{"formula": "orthorhombic P2MoO8", "sg": "Pnnm", "xc": "PBE", "volume per atom [Å³ per atom]": 13.9}
{"formula": "R-phase BiFeO3", "experiment": "volume = 12.48 Å³/atom (diffraction)", "xc": "SevenNet-l3i5 (machine-learned potential)", "volume per atom [Å³ per atom]": 12.9}
{"formula": "monoclinic ordered Ta0.5Nb0.5C", "sg": "Cm", "case": "+1% uniaxial deformation along [001]", "xc": "PBEsol", "volume per atom [Å³ per atom]": 11.0}
{"formula": "Mg4ZrTiO8", "sg": "C2/m", "xc": "SevenNet-l3i5 (machine-learned potential)", "volume per atom [Å³ per atom]": 11.6}